orthorhombic VFeO3 [Pna21, no. 33] by r2SCAN+U -> volume 9.8 Å³ per atom
tetragonal FeSr2O3Cl [P4/nmm, no. 129] by GGA-PBE -> volume 16.3 Å³ per atom; vs experiment: volume 15.72 Å³/atom (diffraction)